Formula; Space group; System; observed; Theory; Remark; Theoretical band-gap energy [eV]
Pb5SSeTe3; #107; -; -; HSE06; -; 0.9
marcasite-type ruthenium diantimonide; -; -; band gap = 0.3 eV (powder, 300 K, thermal activation of conductivity); r²SCAN; doubtful: the k-points may have missed a band edge, or a crossing of bands; 0.2
AsTe; #225; +0.5% biaxial strain parallel to (111); -; PBEsol; -; 0.0
Cs2HBr; #123; -; -; revPBE; -; 3.1
Bi2Se2Te; -; sheet; -; HSE06@PBE; -; 1.3
AlGaN2; P3m1; -; -; HSE06@PBE; -; 4.2
W3MoSi8; #12; under 10 GPa pressure; -; PBE; -; 0.0
aluminum nitride (AlN); #216; -; band gap = 5.34 eV (zinc blende, indirect); HSE06; -; 4.6
MgCdZnO3; #156; +0.5% biaxial strain parallel to (0001); -; PBE+D3(BJ); doubtful: the gap is so narrow that the bands may be crossed or inverted; 0.1
rutile iron(II) fluoride; -; +1% biaxial strain parallel to (001); -; PBE; doubtful: it relaxed to a cell whose proportions differ from the given one's by over 8%; 0.3
ZnO; F-43m; +3.6% shear strain between [001] and [110]; unstrained ZnO (zinc blende, F-43m): band gap = 3.27 eV; GW (G0W0@PBE); -; 1.8
In2Ga4ScAlSe12; #1; under biaxial strain of +1.5% in the (010) plane, other dimensions fixed; -; PBEsol0; -; 1.8
WMoSe2Te2; #156; uniaxial strain ∥ [11-20]: -1.5%; -; RPBE; -; 0.6
Ga2AlPAs2; #156; +0.75% biaxial strain parallel to (11-20); -; GW (G0W0@PBE); -; 1.4
Pb4Bi2PN; #38; -; -; PBE; -; 0.0
B1 sodium fluoride; -; under biaxial strain of +2% in the (001) plane, other dimensions fixed; unstrained NaF (NaCl structure, Fm-3m): band gap = 11.6 eV; GW (G0W0@PBE); -; 10.6
β-antimony tetroxide; #15; -; SbO2 (phase not stated): optical gap = 2.95 eV (UV spectroscopy); PBEsol; -; 2.3
Na4In2SbAs; #123; -; -; LAK; -; 0.0
4H-silicon carbide; #186; -; band gap = 3.2 eV (4H, indirect); PBE0@PBE; -; 3.8
SiSn; P63/mmc; -; -; LDA; -; 0.0
Cd3ZnS2Se2; Pm; -1.5% uniaxial strain along [010]; -; HSE06@PBE; -; 1.4
Sc2GaAlO6; #187; uniaxial strain ∥ [1-100]: -1.5%; -; B3LYP; -; 5.4
Ge6S5Se; #38; under 1 GPa pressure; -; PBEsol; -; 0.0
Cd3Hf2SnO9; #156; -; -; r²SCAN; -; 0.7
Al2CS; R-3m; +1% uniaxial strain along [1-100]; -; PBE; -; 0.0
WMoO6; #99; -1.2% biaxial strain parallel to (001); -; PBE0@PBE; -; 2.4
ScTaNO; #187; in the unit cell of ScTaCO; -; PBE; -; 0.0
yttrium orthoaluminate (YAlO3); #12; -; -; r2SCAN+rVV10; -; 4.6
TaNbCr2Al2C2; #156; -; -; AM05; -; 0.0
RbZrFeAs2; I-4m2; no spin; -; r²SCAN; -; 0.0
molybdenum ditelluride (MoTe2); #205; -; MoTe2 (2H, P63/mmc): band gap = 1.0 eV (indirect, bulk); PBEsol; -; 0.0
Zn2Cd2SSeTe2; #25; -; -; HSE06@PBE; -; 1.2